DFT results

GaOsTl (No. 107), on the lattice of OsGaAl | r2SCAN | mean NN distance: 2.566 angstrom | avg. NN distance at the Tl site (10 neighbors): 2.677 angstrom
ordered ZnGe0.5Si0.5Sb2 (No. 121) | optB88-vdW (remark: doubtful: it includes the strain energy of another functional's geometry) | E_form: 0.05 eV per atom
HfSe4Te4W3 (No. 25) | r²SCAN+rVV10 | computed VBM–CBM gap: 0.00 eV
AgAt4In (No. 82), -1.6% biaxial strain in the (001) plane | PBEsol | strain energy: 0.667 meV atom⁻¹ | mean in-plane stress σ_∥ (positive = tensile): -0.171 GPa
Ca2LaNiSr (No. 123) | r2SCAN | lattice constant a: 5.849 angstrom | length of lattice vector c: 5.328 angstrom | ρ_calc: 3.329 g/cm³ | mean NN distance: 3.027 angstrom
HgKRbTe (No. 216) | HSE06 | volume: 39.1 Å³/atom
Al2C2Ti3V (No. 156) | HSE06 | compression modulus: 167 GPa
Ni3PtTa6 (No. 38) | PET-OMat-S (machine-learned potential) | Hill shear modulus: 49.14 GPa | Young's modulus E in the Hill approximation: 136.1 GPa | highest zone-center phonon frequency of the computed cell: 202.0 cm⁻¹ | mixing enthalpy with respect to I4/mmm Ta3Ni2 and I4/mmm Ta3Pt2: 2.316 meV atom⁻¹ | Voigt-Reuss-Hill Poisson ratio ν_VRH: 0.385 | isotropic aggregate V_P: 4.146 km/s
Ba4Sb2O (I4mm) | rev-vdW-DF2 | volume: 35.9 Å³/atom; vs measured: Ba4Sb2O (I4/mmm): volume 33.55 Å³/atom (diffraction)
silver lanthanum molybdate (No. 82) | HSE06 | computed VBM–CBM gap: 4.28 eV
IrLu2MgO6 (No. 148) | vdW-DF | net magnetic moment μ: 0.09 μB per atom
CuO6Rb2Sc3 (No. 12) | SevenNet-l3i5 (machine-learned potential) | Hill shear modulus: 30.58 GPa | Young's modulus E in the Hill approximation: 80.96 GPa | highest zone-center phonon frequency of the computed cell: 555.3 cm⁻¹ | Voigt-Reuss-Hill Poisson ratio ν_VRH: 0.324 | isotropic aggregate V_P: 5.190 km/s | S-wave velocity of the polycrystalline material: 2.649 km/s
Zn5Ag3Al4 (Cm) | PBEsol | density of states within about 0.4 eV of the Fermi energy: 0.257 states/eV per atom | highest zone-center phonon frequency of the computed cell: 280.9 cm⁻¹
ordered Al1.5Ga0.5CO (No. 42) | PBEsol | computed VBM–CBM gap: 0.95 eV
Sc2Te2Se (Cc) | PET-OMat-S (machine-learned potential) | volume: 28.6 Å³/atom
TaWN (P31m) | r2SCAN | phonon-limited basal-plane resistivity at 300 K: 74.63 uOhm cm | phonon-limited electrical resistivity ρ_c at 300 K: 42.95 uOhm cm | total EPC strength λ: 0.732 | 300 K electron mean free path: 2.917 nm
Cd2Mg2S5SeZn2 (No. 1) | HSE06 | direction-averaged hole mass m_h (harmonic mean): 0.473 mₑ | Hill shear modulus: 22.94 GPa | Young's modulus E in the Hill approximation: 61.25 GPa | highest zone-center phonon frequency of the computed cell: 348.4 cm⁻¹ | mixing enthalpy with respect to Cm MgCdZnSe3 and Cm MgCdZnS3: -0.213 meV atom⁻¹ | Voigt-Reuss-Hill Poisson ratio ν_VRH: 0.335
GeO8PbSi2 (No. 71) | r2SCAN (remark: without LO-TO splitting) | top zone-centre optical mode: 882 cm⁻¹
SeSnTe (No. 164), +3% biaxial strain in the (0001) plane | rVV10 | softest optical mode frequency at q = 0 (negative if unstable): 35.90 cm⁻¹
ZrPtSn (F-43m), -1.5% uniaxial strain along [001] | BEEF-vdW | softest optical mode frequency at q = 0 (negative if unstable): 159.1 cm⁻¹
In3Ru (No. 136), +1.6% uniaxial strain along [110] | HSE06 | computed VBM–CBM gap: 0.55 eV
rhombohedral NiF3 (R-3c) | r2SCAN (remark: doubtful) | mean NN distance: 1.858 angstrom | lattice constant a: 4.787 angstrom | length of lattice vector c: 12.88 angstrom
L21 InPt2Sc | HSE06 | computed VBM–CBM gap: 0.00 eV
wolframite-type InVO4 (P2/c), +1.5% biaxial strain in the (001) plane | r2SCAN | volume: 11.2 Å³/atom; vs measured: unstrained InVO4 (Cmcm): volume 13.53 Å³/atom (diffraction)
Hf2SnZn2 (No. 65) | r2SCAN | volume: 18.3 Å³/atom
strontium orthogermanate (No. 11) | vdW-DF3-opt2 | energy relative to the P21/c phase: 71.20 meV atom⁻¹
ordered Cd0.5Zn0.5O (No. 194) | MACE-MPA-0 (machine-learned potential) | volume: 16.0 Å³/atom
P2PbZn (No. 122), +2% biaxial strain in the (001) plane | r2SCAN | strain energy: 5.555 meV atom⁻¹ | mean in-plane stress σ_∥ (positive = tensile): 1.802 GPa
ScZr3 (No. 25), on the lattice of YZr3 | rMS-RPBEl (remark: doubtful: the average over energy may be far from the value at the Fermi level itself, and can even change the other way) | density of states within about 0.2 eV of the Fermi energy: 0.967 states/eV per atom | average band velocity magnitude at E_F: 2.445 10⁵ m/s
Ag2S2SnTe (No. 44) | HSE06 | computed VBM–CBM gap: 0.93 eV
AuTi3 (No. 139) | HSE06 | density of states within about 0.2 eV of the Fermi energy: 0.897 states/eV per atom
As2Fe3 (No. 164), on the lattice of Ru3As2 | HSE06 (remark: doubtful) | softest optical mode frequency at q = 0 (negative if unstable): -332.0 cm⁻¹